Simulation summary

## hexagonal Ni2Si (nickel silicide) in P63/mmc, on the lattice of Ni2Ge
DFT (PBEsol) results
net spin moment: 0.00 Bohr magnetons per atom

## cubic Mn3Ni2Si (manganese nickel silicide) in Fd-3m
DFT (PBEsol) results
cell volume per atom: 12.1 Å3/atom

## Sr2CoMnO5 in P4/mmm, +1.2% uniaxial strain along [001]
BLYP results
density of states within about 0.2 eV of the Fermi energy: 0.660 states/eV per atom
spin polarization around the Fermi energy: -72.99 %
highest spin moment of any atom: 2.908 μ_B

## trigonal Au-Ag-In compound Au2AgIn2 in P3m1
DFT-LDA results
E_form: 0.04 eV atom⁻¹

## diamond-cubic Ge
PBE+SOC results
remark: doubtful
density of states within about 0.2 eV of the Fermi energy: 0.017 states/eV per atom

## ZrO2 in Pca21
DFT (PBE) results
crystallographic density D_x: 5.874 g/cm³
nearest-neighbor distance averaged over all atoms: 2.077 Å
unit-cell edge length a: 5.324 Å
unit-cell edge length b: 5.101 Å
unit-cell parameter c: 5.130 Å
mean Zr-site bond distance (CN = 7): 2.179 Å
measured: a = 5.26, b = 5.068, c = 5.077 Å (diffraction, on the paper's own axes); ZrO2 (phase not stated): density 5.76 g/cm³

## B1 LaN
DFT (PBE) results
cell volume per atom: 18.7 Å3/atom
measured: volume 18.30 Å³/atom (diffraction)

## rhombohedral AlGa6P3As4 in R3m
DFT (PBEsol) results
theoretical bandgap: 0.93 eV

## CaF2-type NiSi2, -2% uniaxial strain along [111]
DFT-LDA results
lowest zone-center optical phonon frequency (negative if imaginary): 312.6 1/cm

## tetragonal Ba2TaSnO6 (barium tantalum tin oxide) in P4/mmm, +3% biaxial strain in the (001) plane
DFT (PBEsol) results
remark: doubtful
density of states within about 0.4 eV of the Fermi energy: 0.174 states/eV per atom
energy relative to the unstrained structure: 25.23 meV/atom

## HfSiTe, two-dimensional (2D) nanosheet, +0.5% biaxial strain in its plane
DFT (PBEsol) results
lowest zone-center optical phonon frequency (negative if imaginary): 59.45 1/cm

## tetragonal LaLiP2O7 in I-4m2, on the lattice of LiLaSb2O7
DFT-LDA results
remark: doubtful
density of states within about 0.4 eV of the Fermi energy: 0.146 states/eV per atom

## tetragonal Fe-Pt-Ni compound FePtNi6 in P4/mmm, +3% uniaxial strain along [100]
MACE-MPA-0 (machine-learned potential) results
cell volume per atom: 11.8 Å3/atom

## cubic Ba2WReO6 (barium tungsten rhenium oxide) in Fm-3m
CHGNet 0.3.0 (machine-learned potential) results
lowest zone-center optical phonon frequency (negative if imaginary): -88.73 1/cm

## orthorhombic BaPb2Zr3O9 (barium lead zirconium oxide) in Amm2, +3% uniaxial strain along [100]
PET-OMAD-S (machine-learned potential) results
energy relative to the unstrained structure: 8.467 meV/atom
uniaxial stress (tension positive): 6.078 GPa

## monoclinic HfW2TiO8 (hafnium tungsten titanium oxide) in P2/m, -2.4% biaxial strain in the (001) plane
DFT (PBEsol) results
density of states within about 0.4 eV of the Fermi energy: 0.485 states/eV per atom
energy relative to the unstrained structure: 10.23 meV/atom
mean biaxial stress (tension positive): -5.874 GPa

## orthorhombic Ta3NbO10 (tantalum niobium oxide) in Pmm2, +4.5% uniaxial strain along [001], other dimensions held
r2SCAN meta-GGA results
theoretical bandgap: 2.20 eV

## rorisite (CaFCl) in P4/nmm, +2.4% biaxial strain in the (100) plane
revPBE results
remark: doubtful
directional harmonic mean hole mass ⟨1/m_h*⟩⁻¹: 5.987 m_e

## Gd4Pd4Ga2Si in C2/c
PBE+U results
net spin moment: 2.66 Bohr magnetons per atom

## rhombohedral Zn2STe in R3m, +1.5% uniaxial strain along [0001]
DFT (PBEsol) results
cell volume per atom: 24.2 Å3/atom

## tetragonal HfTiO4 (hafnium titanium oxide) in P4/mmm
r2SCAN meta-GGA results
remark: doubtful
directional harmonic mean hole mass ⟨1/m_h*⟩⁻¹: 0.627 m_e

## YScSi2O7 in C2, +3.6% biaxial strain in the (001) plane
r2SCAN meta-GGA results
remark: without LO-TO splitting
top zone-centre optical mode: 1020 1/cm

## NbB2 in P6/mmm, on the lattice of ZrB2
DFT (PBEsol) results
density of states within about 0.2 eV of the Fermi energy: 0.415 states/eV per atom
mean Fermi speed: 7.271 10⁵ m/s

## 1T-SnSe2 in P-3m1, -1.5% uniaxial strain along [1-100]
GW (G0W0 from PBEsol) results
theoretical E_g^dir: 1.427 eV
measured: unstrained SnSe2 (CdI2 type, P-3m1): smallest direct gap 1.62 eV (single crystal, 300 K, forbidden direct transitions, optical absorption edge)

## trigonal CsVMo2O8 (cesium vanadium molybdenum oxide) in P-3m1, at 2 GPa
r2SCAN meta-GGA results
theoretical bandgap: 0.00 eV

## trigonal CsRbSnF6 (cesium rubidium tin fluoride) in P3m1
PET-MAD-S 1.6 (machine-learned potential) results
compression modulus: 28 GPa

## 2H-SiC in P63mc
r2SCAN+D4 results
remark: doubtful: it includes the strain energy of another functional's geometry
energy difference ΔE with respect to the P3m1 phase: 4.20 meV/atom

## CaSnO2Se in Amm2
CHGNet 0.3.0 (machine-learned potential) results
lowest zone-center optical phonon frequency (negative if imaginary): -172.7 1/cm

## monoclinic Sn3SiO8 in C2
rigid-ion Morse (force field) results
remark: without LO-TO splitting
top zone-centre optical mode: 844 1/cm

## hexagonal Sn3As4 (tin arsenide) in P63/m
PET-OMat-S (machine-learned potential) results
cell volume per atom: 33.3 Å3/atom

## Cd2PI in R3m, -0.75% biaxial strain in the (0001) plane
DFT (PBEsol) results
cell volume per atom: 30.4 Å3/atom

## orthorhombic Al6GaPAs6 in Imm2
WC results
directional harmonic mean hole mass ⟨1/m_h*⟩⁻¹: 0.245 m_e